Calculations on K$_{2}$PtTe$_{2}$ [#12] with HSE yield a calculated widest gap near the Fermi level of 1.568 eV and a calculated gap between filled and empty levels of 1.568 eV.
With r²SCAN, we obtain for a Vac$_{\mathrm{O}}^{×}$ center (site 4 of 4) in MgZn$_{7}$O$_{8}$ [#5] (32-atom cell) a calculated widest gap near the Fermi level of 1.927 eV and a calculated gap between filled and empty levels of 1.927 eV.
With HSE, we obtain for a S$_{\mathrm{O}}$ center (next to 1 Si) in tribarium silicate [#140] (1 in 20) a calculated widest gap near the Fermi level of 4.994 eV and a calculated gap between filled and empty levels of 4.994 eV.
Calculations on Ga$_{3}$Al$_{5}$P$_{5}$As$_{3}$ [#8] with GGA-PBEsol yield a calculated widest gap near the Fermi level of 1.278 eV and a calculated gap between filled and empty levels of 1.278 eV.
With HSE, we obtain for a Si$_{\mathrm{Sn}}$ center in magnesium hexafluorostannate [#148] (1 in 4) a calculated widest gap near the Fermi level of 7.268 eV and a calculated gap between filled and empty levels of 7.268 eV.
With HSE, we obtain for a Ga$_{\mathrm{Zn}}$ center (4-fold site) in LaZn$_{3}$N$_{3}$ [#194] (1 in 18) a calculated widest gap near the Fermi level of 1.245 eV, a calculated gap between filled and empty levels of 0.000 eV and a largest spin moment on one atom of 0.102 μB.
Calculations on a Vac$_{\mathrm{Sc}}^{×}$ center (site 5 of 6) in Sc$_{6}$InAlN$_{8}$ [#8] (32-atom cell) with HSE yield a calculated widest gap near the Fermi level of 2.045 eV and a calculated gap between filled and empty levels of 0.000 eV.
With optB86b-vdW, we obtain for wurtz-stannite Ag$_{2}$CdSnS$_{4}$ a calculated widest gap near the Fermi level of 0.300 eV and a calculated gap between filled and empty levels of 0.300 eV.
With HSE06+D3(BJ), we obtain for HfSn$_{3}$S$_{3}$Se$_{5}$ [#156] a calculated widest gap near the Fermi level of 1.053 eV and a calculated gap between filled and empty levels of 1.053 eV.
Measurements on undoped MgCu2SiS4 (Pmn21) find a band gap of 3.2 eV (powder, UV/Vis/NIR diffuse reflectance). With PBEsol+D3(BJ), we obtain for an In$_{\mathrm{Si}}$ center in wurtzite-stannite MgCu$_{2}$SiS$_{4}$ (1 in 4) a calculated widest gap near the Fermi level of 1.565 eV and a calculated gap between filled and empty levels of 0.000 eV.
Calculations on a Se$_{\mathrm{N}}$ center in Y$_{2}$CN$_{2}$O$_{2}$ [#164] (1 in 18) with B3LYP yield a calculated widest gap near the Fermi level of 4.093 eV, a calculated gap between filled and empty levels of 0.000 eV, a net spin moment of the cell of 1 μB and a largest spin moment on one atom of 0.178 μB.
With r²SCAN+SOC, we obtain for BaSrGa4O8 [P-31m] a calculated widest gap near the Fermi level of 3.488 eV and a calculated gap between filled and empty levels of 3.488 eV.
Calculations on Au$_{4}$Hf$_{2}$ZrSn$_{4}$ [#121] with DD-PBE0 yield a calculated widest gap near the Fermi level of 0.550 eV and a calculated gap between filled and empty levels of 0.550 eV.
With BEEF-vdW, we obtain for an As$_{\mathrm{O}}$ center (site 5 of 5) in Ba$_{2}$NiTe$_{4}$O$_{10}$Cl$_{2}$ [#2] (1 in 20) a calculated widest gap near the Fermi level of 0.714 eV and a calculated gap between filled and empty levels of 0.714 eV.
In experiments on PdS (P42/m), the band gap is 1.6 eV (approximate, n-type). With CAM-B3LYP, we obtain for a Cr$_{\mathrm{Pd}}$ center (site 2 of 3) in tetragonal palladium sulfide (1 in 16) a calculated widest gap near the Fermi level of 3.543 eV, a calculated gap between filled and empty levels of 3.543 eV, a net spin moment of the cell of 4 μB and a largest spin moment on one atom of 3.599 μB.
Calculations on CrGaB$_{2}$O$_{6}$ [#148] with GW (G0W0@r²SCAN) yield a calculated widest gap near the Fermi level of 5.338 eV and a calculated gap between filled and empty levels of 5.338 eV.